Simulation summary

Rb$_2$SnF$_6$ (P$\bar{3}$m1, No. 164), (10$\bar{1}$0) surface, 10.7-Å-thick slab
functional: HSE06@PBE
valence band maximum below the vacuum level: 9.30 eV

CdHgTe2 (P3m1), (11-20) surface, 11.5 Å film
functional: PBEsol
valence band maximum below the vacuum level: 5.15 eV

PbSnO2 (P4/nmm), sheet, 3 layers
functional: rev-vdW-DF2
remark: doubtful
valence band maximum below the vacuum level: 3.71 eV

LiBC (P6$_3$/mmc, No. 194), (11$\bar{2}$0) surface, 5.5-Å-thick slab
functional: PBE0@PBE
valence band maximum below the vacuum level: 4.78 eV

ordered Hf$_{0.5}$Ti$_{0.5}$O$_2$, (100) surface slab, ~8 Å thick, outermost O replaced by Se
functional: PBE
valence band maximum below the vacuum level: 6.97 eV

KF (Fm$\bar{3}$m, No. 225), (0 0 1) surface, 10.8-Å-thick slab
functional: PBE+D4
valence band maximum below the vacuum level: 5.92 eV
measured: KF (Fm-3m): ionisation energy 10.44 eV (photoelectric threshold)

ordered Sn$_{0.5}$Ge$_{0.5}$O$_2$ (P$\bar{4}$2$_1$m, No. 113), (1 0 0) surface, 9.2-Å-thick slab
functional: PBE
valence band maximum below the vacuum level: 7.95 eV

Ga$_3$NAs$_2$ (Imm2, No. 44), (1 0 0) surface, 3.7-Å-thick slab
functional: PBEsol
valence band maximum below the vacuum level: 5.50 eV

In$_2$GaPAs$_2$ (P3m1, No. 156), (11$\bar{2}$0) surface, 8.4-Å-thick slab
functional: PBEsol
valence band maximum below the vacuum level: 5.08 eV

ordered Cd$_{0.5}$Zn$_{0.5}$Se (P3m1, No. 156), (11$\bar{2}$0) surface, 10.3-Å-thick slab
functional: r2SCAN
valence band maximum below the vacuum level: 5.99 eV

In2AlAs2Sb (Imm2), (100) surface, 8.5 Å film
functional: r2SCAN
valence band maximum below the vacuum level: 5.09 eV

Hf2SnS6 (C2/m), sheet, 1 layer
functional: rev-vdW-DF2
valence band maximum below the vacuum level: 6.70 eV

GaAl2P3 (P3m1), (11-20) surface, 5.8 Å film
functional: PBEsol
valence band maximum below the vacuum level: 5.60 eV

ordered Sn$_{0.5}$Ge$_{0.5}$Bi$_2$Te$_4$ (C2/m, No. 12), ultrathin sheet, layer count 1
functional: PBE0@PBE
valence band maximum below the vacuum level: 5.45 eV

monoclinic LaTaO$_4$, (0 0 1) surface, 11.5-Å-thick slab
functional: revPBE
valence band maximum below the vacuum level: 5.50 eV

In$_2$NAs (P3m1, No. 156), (11$\bar{2}$0) surface, 3.9-Å-thick slab
functional: PBEsol
valence band maximum below the vacuum level: 5.14 eV

ordered AlAs$_{0.5}$Sb$_{0.5}$ (P3m1, No. 156), (11$\bar{2}$0) surface, 4.2-Å-thick slab
functional: HSE06@PBE
valence band maximum below the vacuum level: 5.82 eV

ordered W$_{0.5}$Mo$_{0.5}$O$_3$ (Amm2, No. 38), ultrathin sheet, layer count 1
functional: r2SCAN
remark: doubtful
valence band maximum below the vacuum level: 8.35 eV

ordered Mg$_{0.8}$Zn$_{0.2}$O (C2/m, No. 12), (1 0 0) surface, 4.3-Å-thick slab
functional: PBEsol
valence band maximum below the vacuum level: 4.38 eV

Tl$_2$O, ultrathin sheet
functional: r2SCAN
valence band maximum below the vacuum level: 5.01 eV

Bi$_2$O$_2$Se (I4/mmm, No. 139), (1 0 1) surface, 3.7-Å-thick slab
functional: r2SCAN
valence band maximum below the vacuum level: 5.26 eV
measured: Bi2O2Se (I4/mmm): ionisation energy 5.1 eV (n-type, valence band level)

orthorhombic SnSe (Pnma, No. 62), ultrathin sheet, layer count 1
functional: LDA
valence band maximum below the vacuum level: 4.62 eV
measured: SnSe (orthorhombic (GeS-type, Pnma)): ionisation energy 4.92 eV ((100) face, XPS secondary cut-off)

zinc-blende GaP, (1 1 0) surface, 11.7-Å-thick slab
functional: r2SCAN
valence band maximum below the vacuum level: 5.60 eV
measured: ionisation energy 6.01 eV ((110) face)

AlB2N2P (Imm2), (100) surface, 5.3 Å film
functional: PBEsol
valence band maximum below the vacuum level: 4.40 eV

zinc-blende TiC, (1 1 0) surface, 14.9-Å-thick slab
functional: PBEsol
valence band maximum below the vacuum level: 3.56 eV

ZrSn$_2$Se$_6$, ultrathin sheet
functional: rSCAN
valence band maximum below the vacuum level: 6.29 eV

CdMnS$_2$ (R3m, No. 160), (11$\bar{2}$0) surface, 4.1-Å-thick slab
functional: PBE
remark: not the ground state
valence band maximum below the vacuum level: 4.84 eV

B$_2$NP (P3m1, No. 156), (11$\bar{2}$0) surface, 7.2-Å-thick slab
functional: revPBE
valence band maximum below the vacuum level: 4.73 eV

monoclinic GaAlO3 (C2/m), (001) surface, 22.2 Å film
functional: PBE
valence band maximum below the vacuum level: 6.78 eV

CsCl-type RbCl, (1 1 0) surface, 13.7-Å-thick slab
functional: LAK
valence band maximum below the vacuum level: 5.87 eV

NaBiSSe (Pmn2$_1$, No. 31), (1 0 0) surface, 8.4-Å-thick slab
functional: PBEsol
valence band maximum below the vacuum level: 4.47 eV

rock-salt LiBr, (0 0 1) surface, 10.8-Å-thick slab
functional: HSE06@PBE
valence band maximum below the vacuum level: 7.40 eV